When Ba2Li2HfS5 [C2/m] is calculated with PET-OMat-S+D3(BJ) (machine-learned potential), the volume is 22.5 Å³ per atom.

When L12 Ni₃Ge [Pm-3m, cubic] is calculated with r²SCAN, the volume is 11.0 Å³ per atom.

We ran PET-OMat-S (machine-learned potential) on Zn₂Rh₂Mg [P4/mbm, tetragonal] and found that its volume is 15.1 Å³ per atom.

We ran MS-B86bl on AgCuTi₂Zr₂ [P4mm, tetragonal] and found that its volume is 18.3 Å³ per atom.

We ran r²SCAN on TiZrMg₂O₆ [P2₁/c, monoclinic] and found that its volume is 10.6 Å³ per atom.

When SiSbTe₃ [R-3, rhombohedral] is calculated with rev-vdW-DF2, the volume is 32.1 Å³ per atom.

We ran GGA-PBEsol on PtNa₂S₂ [Immm, orthorhombic] and found that its volume is 19.7 Å³ per atom.

When Pb₆AgZnLa₁₀ [P-31m, trigonal] is calculated with vdW-DF3-opt1, the volume is 31.1 Å³ per atom.

We ran GGA-PBEsol on WTa2Nb4 [C2/m] and found that its volume is 17.2 Å³ per atom.

When CrZrV₂N₄ [Pmmm, orthorhombic] is calculated with PET-OMat-S (machine-learned potential), the volume is 9.8 Å³ per atom.

We ran PET-OMat-S (machine-learned potential) on Sn₂Al₃ZnCa₃ [P-62m, hexagonal] and found that its volume is 23.6 Å³ per atom.

We ran PET-MAD-S 1.6 (machine-learned potential) on Ag₃RhSc₂Mg₂ [I4/mmm, tetragonal] and found that its volume is 18.1 Å³ per atom.

We ran GGA-PBEsol on GaInAg₂Mg₄S₈ [Amm2, orthorhombic] and found that its volume is 22.4 Å³ per atom.

When ordered Sn₀.₂₅Ge₀.₇₅O [P1, triclinic] is calculated with r2SCAN+rVV10, the volume is 16.3 Å³ per atom.

We ran HSE on Sb₂OS₂ [Cmc2₁, orthorhombic] and found that its volume is 22.2 Å³ per atom. When Sb2OS2 (P-1) is measured, the volume is 22.01 Å³/atom (diffraction).

When In₂Pd₄LaMg [R-3m, rhombohedral] is calculated with PET-OMAD-S (machine-learned potential), the volume is 19.1 Å³ per atom.

When Ge₅S₂Se₂Te [R3m, rhombohedral] is calculated with GGA-PBEsol, the volume is 21.7 Å³ per atom.

When Bi₃SnSc₈ [I4mm, tetragonal] is calculated with GGA-PBEsol, the volume is 23.6 Å³ per atom.

When ordered ScTe₀.₇₅S₂.₂₅ [Cm, monoclinic] is calculated with r2SCAN+D3(BJ), the volume is 20.3 Å³ per atom.

We ran MACE-MPA-0 (machine-learned potential) on GaAl₂Co₃Mn₃Ta₃ [Imm2, orthorhombic] and found that its volume is 13.2 Å³ per atom.

When Cu₃Ni₃Ti₂ [R32, rhombohedral] is calculated with r²SCAN, the volume is 12.2 Å³ per atom.

We ran MACE-MPA-0 (machine-learned potential) on TaLa₂N₃O [Immm, orthorhombic] and found that its volume is 15.0 Å³ per atom.

When LiCl [F-43m] is calculated with HSE, the volume is 20.6 Å³ per atom. As measured, LiCl (Fm-3m) has a volume of 17.00 Å³/atom (diffraction).

When Sn₃InNi₂ [Pn-3m, cubic] is calculated with SevenNet-l3i5 (machine-learned potential), the volume is 20.5 Å³ per atom.